First-principles data

When the (010) surface of MgBe2Te3 (Cc) (12.6 Å film) is calculated with HSE06, the mean nearest-neighbor separation is 2.466 Å, the height difference between the highest and lowest nuclei in the film is 10.79 Å and the minimum nearest-neighbour distance is 2.352 Å.

When a neutral yttrium vacancy defect (Vac_{Y}) (14-fold site) in Mg3Y4Ir (P4/mmm) (32-atom host supercell, chemical potentials taken from the elemental phases) is calculated with r²SCAN, the E_f is 1.76 eV.

We ran SevenNet-l3i5 (machine-learned potential) on TlFeSe2 (C2/m) (remark: not the ground state; doubtful: it relaxed to a cell whose proportions differ from the given one's by over 8%) and found that its cell volume per atom is 27.0 Å³/atom. Experimentally, it has a volume of 25.75 Å³/atom (diffraction).

When Pt7In (Fm-3m) is calculated with r2SCAN+SOC, the density of states within about 0.4 eV of the Fermi energy is 0.931 states/eV per atom.